MoVCSi [P3m1]
functional: PBEsol
N(E) within ~0.2 eV of EF: 0.751 states/eV per atom
mean magnitude of the group velocity on the Fermi surface: 2.491 10⁵ m/s
orientationally averaged unscreened plasma frequency: 3.697 eV
free-carrier plasma energy in the ab plane: 3.787 eV
intraband plasma frequency ωp (E ∥ c): 3.511 eV
direction-averaged resistivity scaling figure of merit (ρ0λ): 11.55 10⁻¹⁶ Ω m²

AlGa5N6 [R3]
functional: GFN1-xTB (tight binding)
c44: 41.72 GPa
Hill-averaged Poisson ratio: 0.274
HV (empirical estimate): 7.853 GPa
vL (polycrystal): 5.806 km s⁻¹
transverse sound velocity vt of the polycrystalline aggregate: 3.241 km s⁻¹
Debye temperature (elastic): 458.7 K

SnGeSi2O8 [Pmmm], under biaxial strain of +3% in the (001) plane
functional: r2SCAN
computed minimum direct band gap: 2.018 eV

manganese dioxide [Pnnm]
functional: PBE
N(E) within ~0.2 eV of EF: 0.197 states/eV per atom
max. atomic spin moment ms: 2.390 μB
experimental value: MnO2 (rutile, P42/mnm): ordered moment 2.34 μB (for Mn, neutron scattering)

MoCrN2 [P4/mmm], constrained to the CrNbN2 lattice
functional: PBEsol
computed VBM–CBM gap: 0.00 eV

CoFe4 [Fmmm]
functional: PBEsol
maximum first-shell bond length around cobalt: 2.419 angstrom

Sn6Cu5Ag [P-3m1]
functional: PBEsol
mean atomic volume: 19.0 Å3/atom

Ti3VSi8 [Pmm2]
functional: PET-OMAD-S (machine-learned potential)
min. optical phonon freq. at Γ (imag. as negative): 114.6 cm⁻¹